Simulation summary

Cu-Mg compound CuMg in Pm-3m, no. 221, +2.25% shear strain between [001] and [110] / DFT-r2SCAN / calculated VBM–CBM gap 0.00 eV
tantalum niobium nitride TaNb2N3 in R32, no. 155, -1% biaxial strain in the (0001) plane / PBE0 (remark: doubtful: the k-points may have missed a band edge, or a crossing of bands) / calculated VBM–CBM gap 0.65 eV
Li2TaNbO6 in R3, -2.25% biaxial strain in the (11-20) plane, other dimensions held / HSE06@PBE / calculated VBM–CBM gap 5.59 eV
HfPtSi4 in Amm2, at 4 GPa / BLYP / calculated VBM–CBM gap 0.00 eV
yttrium gallium aluminum nitride YGaAl2N4 in Pmm2, no. 25 / DFT-PBEsol / calculated VBM–CBM gap 0.23 eV
GaInSb2 in P3m1 / B3PW91 (remark: doubtful: the run may have ended in a false, metastable or unconverged electronic or spin state) / calculated VBM–CBM gap 0.51 eV [measured: Ga0.5In0.5Sb (alloy, F-43m): band gap 0.34 eV]
Cu2Al3 in P-3m1, +1.6% biaxial strain in the (0001) plane, other dimensions held / DFT-r2SCAN / calculated VBM–CBM gap 0.00 eV
ordered Mg0.5Zn0.5O in Pmn2_1, no. 31 / DFT (LDA) / calculated VBM–CBM gap 1.82 eV [measured: Mg0.5Zn0.5O (alloy, P63mc): band gap 4.5 eV (film)]
SnGe6Pb in Pm / LAK / calculated VBM–CBM gap 0.00 eV
SnSi2O6 in C2, no. 5, at 6 GPa / DFT-r2SCAN / calculated VBM–CBM gap 4.14 eV
BaCaTiSnO6 in I-4, on the lattice of SrCaTiSnO6 / revPBE / calculated VBM–CBM gap 2.90 eV
tetragonal SiS2, -3% uniaxial strain along [100] / HSEsol / calculated VBM–CBM gap 3.76 eV
ordered W0.375Mo0.625N in P-6m2, no. 187, at 10 GPa / DFT-PBEsol / calculated VBM–CBM gap 0.00 eV
TiMoS2Se2 in P3m1, no. 156, +3% biaxial strain in the (0001) plane / rVV10 / calculated VBM–CBM gap 0.00 eV
Ca3SiTe in P3m1, no. 156, on the lattice of Ca3SiSe / HSE06+D3(BJ)-ATM / calculated VBM–CBM gap 0.94 eV
ordered Al0.25Ga0.75As in P-43m, no. 215, on the lattice of AlIn3As4 / DFT (LDA) / calculated VBM–CBM gap 0.00 eV [measured: Al0.25Ga0.75As (alloy, F-43m): band gap 1.81 eV (film, 300 K, direct, reflectivity)]
ordered In0.5Ga0.5Se0.75Te0.25 in Fmm2, no. 42 / optB86b-vdW / calculated VBM–CBM gap 0.00 eV
cesium rubidium tin fluoride CsRbSnF6 in P3m1, no. 156 / PBE0@PBE / calculated VBM–CBM gap 8.62 eV
indium telluride In2Te5 in I4/m, no. 87, +2.25% uniaxial strain along [001], other dimensions held / DFT-PBE / calculated VBM–CBM gap 0.77 eV
Lu2CH2 in I-4m2, no. 119 / HSE06@PBE / calculated VBM–CBM gap 1.14 eV
D022 TaAl3, +1% uniaxial strain along [110] / DFT-PBEsol / calculated VBM–CBM gap 0.00 eV [measured: unstrained TaAl3 (I4/mmm): band gap 0 eV (metallic, no gap)]
monoclinic ferroelectric SnPS3 / DFT-HSE06 / calculated VBM–CBM gap 2.61 eV
Hf2S3O in P21, +2.4% biaxial strain in the (001) plane, other dimensions held / HSE06@PBE / calculated VBM–CBM gap 2.36 eV
ordered Sc0.6Al0.2Ga0.2N in Cm, no. 8 / mBJ / calculated VBM–CBM gap 1.64 eV